Computed values

L10 CoFe (#123) (at 7.5 GPa) was studied in DFT-PBE, where its cell volume per atom equals 11 Å³ per atom. Experimentally, CoFe (Pm-3m) at ambient pressure has a volume of 11.66 Å³/atom (diffraction).
In2AlAs3 (P3m1) was studied in vdW-DF2, where its cell volume per atom equals 30 Å³ per atom.
Within DFT-r2SCAN, As2 Ga3 P1 (#156) is found to have a cell volume per atom of 22 Å³ per atom.
dicesium tin hexaiodide double perovskite (+2% uniaxial strain along [001]) was studied in DFT-PBEsol, where its cell volume per atom equals 43 Å³ per atom. As measured, unstrained Cs2SnI6 (Fm-3m) has a volume of 43.67 Å³/atom (293 K, diffraction).
O8 Si3 Ti1 (#156) (-1.2% uniaxial strain along [1-100]) was studied in DFT-PBEsol, where its cell volume per atom equals 19 Å³ per atom.
I1 Mn1 P1 Zn1 (#8) (+0.75% biaxial strain in the (010) plane) was studied in PET-OMat-S (machine-learned potential), where its cell volume per atom equals 27 Å³ per atom.
Within DFT (LDA), Ag1 As1 Sr1 (#194) is found to have a cell volume per atom of 23 Å³ per atom. Measurements on it find a volume of 24.55 Å³/atom (diffraction).
Within r2SCAN+rVV10, W3MoO12 (P4) (-2% biaxial strain in the (001) plane) is found to have a cell volume per atom of 13 Å³ per atom.
Al1 As1 Ga1 N1 (#156) was studied in DFT-PBE, where its cell volume per atom equals 17 Å³ per atom.
Within MEAM (force field), Pd (palladium) (-3% biaxial strain in the (001) plane) is found to have a cell volume per atom of 14 Å³ per atom. Measurements on unstrained Pd (Fm-3m) find a volume of 14.71 Å³/atom (diffraction).
Within DFT-PBE, Al4 As3 P1 (#215) is found to have a cell volume per atom of 23 Å³ per atom.
Within DFT-PBEsol, Hf1 Pt1 Si1 (#216) is found to have a cell volume per atom of 18 Å³ per atom. In experiments on Hf1 Pt1 Si1 (Pnma), the volume is 15.91 Å³/atom (diffraction).
Within DFT-PBE, Ge7 Si1 (#156) is found to have a cell volume per atom of 23 Å³ per atom.
2H-plumbous iodide (#164) was studied in r2SCAN+rVV10, where its cell volume per atom equals 43 Å³ per atom. Experimentally, it has a volume of 41.79 Å³/atom (diffraction).
Within DFT-PBEsol, TlInAs2 (P4/mmm) is found to have a cell volume per atom of 24 Å³ per atom.
Mg3Cd3Sb4 (P-42m) (at 6 GPa) was studied in DFT-PBEsol, where its cell volume per atom equals 26 Å³ per atom.
Within DFT (LDA), Al2 O6 Sc1 Y1 (#164) is found to have a cell volume per atom of 11 Å³ per atom.
Within DFT-PBEsol, As1 Ga3 P2 (#8) (Cm order) is found to have a cell volume per atom of 21 Å³ per atom.
PrZn5 (P6/mmm) was studied in DFT-PBE, where its cell volume per atom equals 18 Å³ per atom.
Mg1 Ni4 O8 (#166) was studied in MACE-MPA-0 (machine-learned potential), where its cell volume per atom equals 10 Å³ per atom.
Within PET-OMat-S (machine-learned potential), Ti6CN5 (C2/m) (+0.75% biaxial strain in the (100) plane) is found to have a cell volume per atom of 10 Å³ per atom.
Ga1 In1 O3 (#148) was studied in DFT-r2SCAN, where its cell volume per atom equals 11 Å³ per atom. Experimentally, Ga1 In1 O3 (P63/mmc) has a volume of 11.42 Å³/atom (diffraction).
Within SevenNet-l3i5 (machine-learned potential), Al2 Lu1 O6 Y1 (#121) is found to have a cell volume per atom of 10 Å³ per atom.
Hg3 Pb3 S1 Te5 (#47) was studied in DFT-PBE, where its cell volume per atom equals 31 Å³ per atom.